Sn3S2Se in P-3m1, +1% strain applied along the [11-20] axis by r2SCAN meta-GGA -> computed band gap Eg 0.0 eV
Re3Mn3In2C2 in P4mm by DFT (PBE) (remark: not the ground state) -> computed band gap Eg 0.0 eV
LaFe3Si2 in P6/mmm, (0001)-layered antiferromagnetic order by PW91 -> computed band gap Eg 0.0 eV
Ta2O5 in I4/mmm, at 5 GPa by AM05 -> computed band gap Eg 1.7 eV; vs expt.: Ta2O5 (phase not stated) at ambient pressure: band gap 3.9 eV
RuPd in Pm-3m by r2SCAN meta-GGA -> computed band gap Eg 0.0 eV
SiO2 (silicon(IV) oxide) in P6322, at 2 GPa by GLLB-SC -> computed band gap Eg 9.9 eV; vs expt.: SiO2 (quartz, P3121) at ambient pressure: band gap 9.0 eV (approximate)
wurtzite magnesium telluride, +3% strain applied along the [1-100] axis by GW (G0W0 from PBE) -> computed band gap Eg 3.6 eV; vs expt.: unstrained MgTe (β, wurtzite, P63mc): band gap 3.49 eV (direct)
Ga2AlP2As in P3m1, +2% strain applied along the [1-100] axis by GW (G0W0 from PBE) -> computed band gap Eg 1.9 eV
Zr6FeTe2 in P-62m, +2.25% shear strain between [0001] and [11-20] by DFT (PBEsol) -> computed band gap Eg 0.0 eV
CoVO4 in Cmmm by LAK -> computed band gap Eg 0.0 eV
Y2GeSiO7 in Cm, +1% biaxial strain in the (010) plane by GW (G0W0 from PBE) -> computed band gap Eg 6.5 eV
VSe4 in C2/c by rev-vdW-DF2 -> computed band gap Eg 0.0 eV
CaRuO2Se in P4/mmm, at 15 GPa by PW91 -> computed band gap Eg 0.0 eV
Mn3Fe9Co4 in Pmmm by DFT (PBEsol) -> computed band gap Eg 0.0 eV
Nb3Sn (niobium-three-tin) in Pm-3m, +3.6% shear deformation between [001] and [110] by DFT (PBEsol) -> computed band gap Eg 0.0 eV; vs expt.: unstrained Nb3Sn (A15, Pm-3n): band gap 0 eV (a metal, no gap)
O2-lithium cobalt dioxide in P63mc by r2SCAN meta-GGA -> computed band gap Eg 1.5 eV
HfZr2TiO8 in I-42m by PBEsol+U -> computed band gap Eg 3.5 eV
α-KHF2 in I4/mcm by HSE06+D3(BJ) -> computed band gap Eg 9.4 eV
cubic aluminum monophosphide by GW (G0W0 from LDA) -> computed band gap Eg 2.4 eV; vs expt.: band gap 2.45 eV (300 K, indirect)
CdZn5S6 in P3m1, at 0.5 GPa by r2SCAN meta-GGA -> computed band gap Eg 2.2 eV
AlInSb2 in F-43m by SCAN -> computed band gap Eg 0.8 eV
BeCe2As2Te in P-6m2 by r2SCAN meta-GGA -> computed band gap Eg 0.3 eV
BiSbTe3, nanosheet by DFT (PBEsol) -> computed band gap Eg 0.7 eV
thortveitite-type magnesium diarsenate, +2% axial strain along [100] at fixed cross-section by HSE06@PBE -> computed band gap Eg 4.8 eV
Be2RuPt in P4/mmm by PW91 -> computed band gap Eg 0.0 eV
ordered Cd0.5Zn0.5S in P3m1 by HSEsol -> computed band gap Eg 2.2 eV
YScAlN3 in Imm2, +3.6% strain applied along the [001] axis by DFT-LDA -> computed band gap Eg 0.2 eV
Mg2ZnO3 in P-3m1, +2% (0001) biaxial strain by DFT (PBEsol) -> computed band gap Eg 2.9 eV
δ-HAlO2 in Pmn21 by GW (G0W0 from PBE) -> computed band gap Eg 8.3 eV
Ga2Se2Te in R-3m, cell parameters taken from Sb2Se2Te by rev-vdW-DF2 -> computed band gap Eg 0.0 eV
CdMgSSe in Pmm2 by PBE0@PBE -> computed band gap Eg 3.1 eV
LaScO3 (lanthanum scandium oxide) in P63/mmc, +3% strain applied along the [0001] axis by DFT (PBEsol) -> computed band gap Eg 3.2 eV; vs expt.: unstrained LaScO3 (Pnma): band gap 6.0 eV (onset of optical conductivity)